We ran PBEsol on BaPdO2 [P4/mmm] (remark: doubtful) and found that its density of states within about 0.4 eV of the Fermi level is 0.480 states/eV per atom.

When Fe3PtNi8 [Pmmm, no. 47] (+3% biaxial strain in (001), no Poisson relaxation) is calculated with PBEsol, the density of states within about 0.4 eV of the Fermi level is 0.942 states/eV per atom, the spin polarisation near the Fermi level is -58.20 %, the largest spin moment on one atom is 2.958 μB, the energy relative to the unstrained cell is 27.14 meV/atom and the mean in-plane stress, positive in tension is 12.41 GPa.

We ran PBEsol on Ta2Nb3MoC6 [P3m1, no. 156] (-3% biaxial strain in (11-20), no Poisson relaxation) and found that its density of states within about 0.4 eV of the Fermi level is 0.347 states/eV per atom, its energy relative to the unstrained cell is 53.69 meV/atom and its mean in-plane stress, positive in tension is -28.32 GPa.

We ran optB88-vdW on HfTaNbC3 [P3m1, no. 156] and found that its density of states within about 0.4 eV of the Fermi level is 0.290 states/eV per atom.

When PdNi9Al2 [P4/mmm, no. 123] ((001) in-plane biaxial strain of -2%) is calculated with WC, the density of states within about 0.4 eV of the Fermi level is 1.139 states/eV per atom, the spin polarisation near the Fermi level is -31.95 % and the largest spin moment on one atom is 0.452 μB.

When Nb3WSi8 [Immm, no. 71] is calculated with r²SCAN, the density of states within about 0.4 eV of the Fermi level is 0.261 states/eV per atom.

We ran PBEsol on Na5LiSe6 [P-62m, no. 189] and found that its density of states within about 0.4 eV of the Fermi level is 0.286 states/eV per atom.

We ran LDA on Hf2ZrTiS2Se6 [Cm] (+0.75% biaxial strain in the (100) plane) and found that its density of states within about 0.4 eV of the Fermi level is 0.197 states/eV per atom.

We ran optB88-vdW on ZnTe5 [Pmna, no. 53] (using the CdTe5 cell parameters) (remark: doubtful) and found that its density of states within about 0.4 eV of the Fermi level is 0.545 states/eV per atom.

We ran PBE on HfTiV2Se8 [Cmm2, no. 35] and found that its density of states within about 0.4 eV of the Fermi level is 0.550 states/eV per atom, its spin polarisation near the Fermi level is 63.43 % and its largest spin moment on one atom is 1.327 μB.

We ran vdW-DF-C09 on Ti6AlSiC4 [P-6m2, no. 187] (-2.25% biaxial strain in (0001), no Poisson relaxation) and found that its density of states within about 0.4 eV of the Fermi level is 0.309 states/eV per atom.

When GdFeO3-type monostrontium ruthenate is calculated with PBEsol, the density of states within about 0.4 eV of the Fermi level is 0.496 states/eV per atom, the spin polarisation near the Fermi level is -26.58 % and the largest spin moment on one atom is 1.024 μB. As measured, it has an ordered moment of 1.4 μB (for Ru, neutron powder diffraction).